Simulation summary

CuPt-ordered GaP0.5As0.5 (space group R3m) / PET-MAD-S 1.6 (machine-learned potential) / bulk modulus: 70 GPa
dicalcium stannate (space group P21/c) / DFT-PBEsol / bulk modulus: 40 GPa [measured: Ca2SnO4 (orthorhombic Pb2PtO4-type, Pbam): bulk modulus 125 GPa (300 K, high-pressure synchrotron powder XRD)]
GeCuPF (space group P4/mmm), on the lattice of SnCuPF / PET-MAD-S 1.6 (machine-learned potential) / bulk modulus: 38 GPa
ordered Hg0.25Zn0.75Se (space group P3m1) / PET-OMAD-S (machine-learned potential) / bulk modulus: 57 GPa
SrPb3 (space group Pm-3m) / DFT-PBE / bulk modulus: 35 GPa
ordered Cd2Sn0.5Si0.5O4 (space group P2/m) / MACE-MPA-0 (machine-learned potential) / bulk modulus: 139 GPa
ordered Mg0.75Cd0.125Zn0.125O (space group C2/m) / MACE-MPA-0 (machine-learned potential) / bulk modulus: 147 GPa
vanadium(IV) oxide (space group Fm-3m) / vdW-DF-cx+U / bulk modulus: 260 GPa [measured: VO2 (monoclinic M1, P21/c): bulk modulus 213 GPa (300 K, high-pressure powder XRD)]
Fe4Co3Ni (space group P4/mmm) / EAM (force field) / bulk modulus: 172 GPa
hafnium(IV) carbide (space group P63/mmc) / MACE-MPA-0 (machine-learned potential) / bulk modulus: 208 GPa [measured: HfC (Fm-3m): bulk modulus 241 GPa (298 K)]
ordered ZnSn0.5Ge0.5O3 (space group R3) / SevenNet-l3i5+D3(BJ) (machine-learned potential) / bulk modulus: 187 GPa
LiCdAsO4 (space group I-4) / PET-OMat-S (machine-learned potential) / bulk modulus: 49 GPa